Calculations on Zn_Cd (next to 3 S and 3 Se) in Cd4PbS3Se2 [C2/m, #12] (1 out of 12) with HSE06 yield a substitutional energy of 0.1 eV. Calculations on Ga_Si (site 2 of 3) in BaSi6 [Cmcm, #63] (1 out of 36) with r2SCAN yield a substitutional energy of -0.6 eV. Calculations on Co8NiB2Si4 [I-42m] with HSEsol yield a density of states within about 0.4 eV of the Fermi energy of 0.433 states/eV per atom. With HSE06+D3, we obtain for ordered MoSe1.5Te0.5 [C2/m, #12] a calculated E_gap of 1.2 eV. In the lab, MoSe1.5Te0.5 (alloy, P63/mmc) shows an optical gap of 1.42 eV (1 layer, photoluminescence peak). Calculations on Hg3Zn5Se4Te4 [Cm, #8] with r2SCAN yield an E_f of -0.5 eV atom⁻¹. Calculations on Cu_i[0] in Ga6N5Sb [Pm, #6] (24 atoms/cell) with r2SCAN yield a density of states within about 0.4 eV of the Fermi energy of 0.080 states/eV per atom. With SevenNet-0 (machine-learned potential), we obtain for a neutral Te vacancy in In2SbTe [P4/mmm] (32-atom cell, from the pure elements) a ΔEf of 0.7 eV. With HISS, we obtain for the 2H delafossite CuYO2 (11-20) surface (t_film = 7.0 Å) an EA of 1.4 eV. With PET-MAD-S 1.6 (machine-learned potential), we obtain for Va_Te[0] (site 5 of 5) in Sn2Ge4SeTe5 [P1, #1] (supercell size: 24 atoms, reference: pure elements) a ΔEf of 1.3 eV. With WC, we obtain for the Mg3BN3 (0001) surface [P6_3/m, #176] (t_film = 8.9 Å) an EA of 2.9 eV. Calculations on the SnGa2AuSr (1 0 0) surface [Imm2, #44] (t_film = 8.7 Å) with LDA (remark: doubtful: it includes the strain energy of another functional's geometry) yield a surface energy of 1.0 J/m2. With r2SCAN, we obtain for a (110)-oriented slab of Al4Mn (~9 Å thick ({210} of the parent cubic lattice)) (remark: doubtful) a WF of 4.3 eV. Calculations on In substituting for Cd (site 4 of 4) in Cd2ZnS2Te [P3m1] (6.25% In) with HSE03 (remark: doubtful: a missing or small moment may come from starting with too little spin, or none) yield a total spin magnetic moment of the cell of 0.000 Bohr magnetons and a maximum spin magnetic moment on a single atom of 0.000 Bohr magnetons. With r2SCAN+D3(BJ), we obtain for AuAgAs2O4 [Pm, #6] (remark: doubtful) an electron band mass of 0.63 m_0. With HSE06, we obtain for Va_O[0] (site 2 of 3) in Ti2LaBaO6 [P4/mmm, #123] (supercell size: 30 atoms, reference: pure elements) (remark: doubtful: it includes the strain energy of another functional's geometry) a ΔEf of 5.7 eV. With PBEsol, we obtain for AuBiTe3 [Cmc21] (remark: doubtful: the gap is so narrow that the bands may be inverted) an electron band mass of 0.22 m_0. With r2SCAN, we obtain for Al2MgB6 [P6/mmm, #191] a density of states within about 0.2 eV of the Fermi energy of 0.084 states/eV per atom. Calculations on the AuFeLa3 (0 1 0) surface [C2/m, #12] (t_film = 3.8 Å) with PBEsol yield a density of states within about 0.2 eV of the Fermi energy of 0.956 states/eV per atom and a maximum spin magnetic moment on a single atom of 0.000 Bohr magnetons. With optB88-vdW, we obtain for Pb_Al in Al2C [P6_3/mmc, #194] (1 out of 36) (remark: doubtful: it includes the strain energy of another functional's geometry) a substitutional energy of 3.6 eV. With HSE06, we obtain for the HgCd3SeTe3 (0 1 0) surface [Cm, #8] (t_film = 6.8 Å) an EA of 3.8 eV. Calculations on Pd_Co in full-Heusler GaCo2Fe (1 out of 16) with PBEsol yield a substitutional energy of 0.2 eV. Calculations on SrAg2Te2 [I4/mmm] with LDA yield a mh* (harmonic average over directions) of 0.368 m_0, a GH of 18.67 GPa, a Hill-averaged Young's modulus of 50.49 GPa, an elastic constant C11 of 94.07 GPa and an elastic constant C12 of 30.52 GPa. With r2SCAN+SOC, we obtain for Pt_Mo[0] in Pt3Mo [P4/mmm, #123] (36 atoms/cell) a density of states within about 0.4 eV of the Fermi energy of 0.803 states/eV per atom. With rev-vdW-DF2, we obtain for Ba2Mg4In3Ga [C222] a density of states within about 0.4 eV of the Fermi energy of 0.604 states/eV per atom. Calculations on B20 CoSi [P213] with PBEsol yield a cell volume per atom of 11 Å3/atom. With r2SCAN, we obtain for the (10-10) surface of Ti4Nb3Pt2 [P-3m1] (7.7 Å film) an avg. NN distance rNN of 2.614 Å, a film thickness measured between the outermost atomic centers of 6.245 Å and a shortest nearest-neighbor distance of 2.526 Å. Calculations on the AlInPSb (11-20) surface [P3m1, #156] (t_film = 4.2 Å) with r2SCAN yield a surface energy of 0.5 J/m2. With PBE0, we obtain for ordered Sn0.125Ge0.875Se [Cm, #8] (remark: doubtful: it includes the strain energy of another functional's geometry) a formation energy referenced to the Pnma phases of SnSe and GeSe of 0.835 meV/atom. With vdW-DF3-opt2, we obtain for Ta_Hf (site 1 of 2) in InHf2Te4 [P2/m, #10] (1 out of 8) (remark: doubtful: it includes the strain energy of another functional's geometry) a substitutional energy of 1.8 eV. Calculations on LuNaSO [Fdd2, #43] with HSE06 (remark: doubtful: the cell's symmetry or starting geometry may have kept it from a lower structure) yield a formation energy referenced to the I41/amd phases of NaLuO2 and NaLuS2 of 202.2 meV/atom. Calculations on the (100) surface of Nb4Au [C2/m] (20.2 Å film) with HSEsol (remark: doubtful: it includes the strain energy of another functional's geometry) yield a surface energy of 3.7 J/m2. Calculations on Nb4TaZrN6 [P3m1, #156] with BEEF-vdW yield a density of states within about 0.4 eV of the Fermi energy of 0.255 states/eV per atom.